Calculated properties

Task: estimate the GGA-PBEsol result for HgNi (Pm-3m) (-0.75% biaxial strain in the (001) plane).
Answer: mean atomic volume 14.7 Å³/atom
Experiment gives unstrained HgNi (P4/mmm) a volume of 13.99 Å³/atom (diffraction).

Q: What does HSE give for ScTiP2 (R-3m) (at 10 GPa)?
A: The mean atomic volume is 15.6 Å³/atom.

Q: What does HSE give for pyrochlore lanthanum zirconate?
A: The mean atomic volume is 14.2 Å³/atom.
As measured, La2Zr2O7 (Fd-3m) has a volume of 14.35 Å³/atom (diffraction).

Task: estimate the MACE-MPA-0 (machine-learned potential) result for BeSnGe2P4 (I-4).
Answer: formation energy per atom -0.08 eV/atom

Task: estimate the r²SCAN result for Y2O (Fddd, No. 70).
Answer: near-Fermi-level density of states (DOS, window half-width ≈ 0.4 eV) 0.591 states/eV per atom and ω_max(Γ) of the simulation cell 345.8 1/cm

Task: estimate the LDA result for BiZnS2I (C2/m, No. 12).
Answer: calculated bandgap 1.62 eV

Task: estimate the GGA-PBEsol result for Al3In5As8 (Cm, No. 8) (remark: without LO-TO splitting).
Answer: maximum zone-center phonon frequency (no LO-TO splitting) 349 1/cm

Task: estimate the AM05 result for Ga4Ti2Y (I4/mmm, No. 139).
Answer: formation energy per atom -0.60 eV/atom

Q: What does HSEsol give for Y6AlCr2N3 (C2/m) (remark: not the ground state)?
A: The near-Fermi-level density of states (DOS, window half-width ≈ 0.4 eV) is 0.478 states/eV per atom, the spin polarisation in the vicinity of the Fermi level is -1.95 %, the largest on-site spin moment is 4.393 Bohr magnetons and the excess enthalpy over a mechanical mixture of R-3m Y2CrN and R-3m Y2AlN is -7.865 meV per atom.

Task: estimate the SevenNet-0 (machine-learned potential) result for Cd3Ti4 (P6/mmm, No. 191) (remark: without LO-TO splitting).
Answer: maximum zone-center phonon frequency (no LO-TO splitting) 313 1/cm

Q: What does r²SCAN give for SnCd2Rb2Te4 (C2/m, No. 12)?
A: The average of the 14 shortest interatomic distances from the Rb site is 4.122 angstrom.

Task: estimate the LDA result for RhLiSe2 (R-3m, No. 166).
Answer: hole eff. mass (directional harmonic avg.) 1.712 m0 and median energy of optical excitations 2.029 eV